Calculated properties

At the PET-OMat-S (machine-learned potential) level, orthorhombic ordered Hf0.25Zr0.25Ti0.5Si in Pmmm, No. 47 (at 5 GPa) shows a volume of 16 Å³/atom.

At the r²SCAN level, hexagonal AgZn3 in P-6m2, No. 187 shows a volume of 15 Å³/atom.

According to DFT-LDA, tetragonal YSiGeNbS8 in I-4m2, No. 119 (-2% biaxial strain in the (001) plane) has a volume of 20 Å³/atom.

According to PBE+U, orthorhombic Pb2NiGe2O7 in P21212, No. 18 has a volume of 16 Å³/atom.

At the GGA-PBEsol level, germanium disulphide-II (-0.5% biaxial strain in the (110) plane) shows a volume of 23 Å³/atom. Measurements on unstrained GeS2 (I-42d) find a volume of 22.88 Å³/atom (diffraction).

According to optB88-vdW, C15 NaPt2 has a volume of 18 Å³/atom. Experiment gives it a volume of 17.45 Å³/atom (diffraction).

At the MACE-MPA-0 (machine-learned potential) level, simple cubic elemental tin shows a volume of 29 Å³/atom. Experimentally, Sn (I41/amd) has a volume of 27.05 Å³/atom (diffraction).

At the GGA-PBE level, tetragonal MnFeCo in I4mm, No. 107 (remark: doubtful) shows a volume of 11 Å³/atom.

According to GGA-PBEsol, hexagonal W5Ge3 in P63/mcm, No. 193 has a volume of 15 Å³/atom.

At the GGA-PBEsol level, hexagonal VMnFe4 in P-6m2, No. 187 (remark: doubtful) shows a volume of 11 Å³/atom.

According to r2SCAN+rVV10, SnGe7O8 in Cm has a volume of 16 Å³/atom.

According to SevenNet-l3i5 (machine-learned potential), orthorhombic TiPtSi2 in Pmn21, No. 31 (+0.75% biaxial strain in the (001) plane) has a volume of 15 Å³/atom.

At the GGA-PBE level, orthorhombic TaSbO5 in Cmcm, No. 63 shows a volume of 19 Å³/atom.

According to EAM (force field), hexagonal PdPt2 in P63/mmc, No. 194 has a volume of 15 Å³/atom.

At the GGA-PBE level, trigonal InGa2As3 in P3m1, No. 156 (at 1.5 GPa) shows a volume of 26 Å³/atom.

At the MACE-MPA-0 (machine-learned potential) level, monoclinic PbIn9 in C2, No. 5 shows a volume of 28 Å³/atom.

At the PBE+D3 level, Zn2SbI in P3m1 shows a volume of 31 Å³/atom.

According to DFT-LDA, B2NP in P-6m2 has a volume of 12 Å³/atom.

At the r²SCAN level, InCuAu2Sn2 in Immm (remark: doubtful: it relaxed to a cell whose proportions differ from the given one's by over 8%) shows a volume of 20 Å³/atom.

At the SevenNet-l3i5 (machine-learned potential) level, tetragonal Pb2TiSnO6 in I4mm, No. 107 (-1% uniaxial strain along [100]) shows a volume of 13 Å³/atom.

At the GGA-PBEsol level, NiTa2O6 in P-1 (-2% biaxial strain in the (001) plane) shows a volume of 12 Å³/atom. Measurements on unstrained NiTa2O6 (P42/mnm) find a volume of 11.33 Å³/atom (diffraction).

At the EAM (force field) level, WMo4 in Fmmm (+1% biaxial strain in the (001) plane) shows a volume of 16 Å³/atom.

At the PET-OMat-S (machine-learned potential) level, rhombohedral NiCoSi4 in R-3m, No. 166 shows a volume of 13 Å³/atom.

According to DFT-LDA, chalcopyrite magnesium silicon arsenide has a volume of 23 Å³/atom.